Computed values

crystal	space group	system	lab value	theory	remark	result
lead scandium tantalum oxide	P4/mmm, no. 123	pressurized to 4 GPa	-	DFT (PBE)	doubtful	hole effective mass m<sub>h</sub>* harmonically averaged over directions 0.499 mₑ
B20 ruthenium monosilicide	-	ε<sub>biax</sub> = -1.5% in the (001) plane	unstrained RuSi (P213): band gap = 0.26 eV (electrical transport)	rSCAN	-	theoretical smallest valence-to-conduction band gap at the same k-point 0.366 eV
NiAs-type niobium(II) sulfide	P6<sub>3</sub>/mmc, no. 194	-	volume = 15.42 Å³/atom (diffraction)	DFT (r2SCAN)	doubtful: it relaxed to a cell whose proportions differ from the given one's by over 8%	mean atomic volume 16.1 Å³/atom
BaPbZrNbO<sub>6</sub>	P4/nmm, no. 129	-	-	DFT (PBEsol)	-	average DOS within approximately ±0.4 eV of the Fermi level 0.276 states/eV per atom; ΔE vs. F-43m order 3.055 meV/atom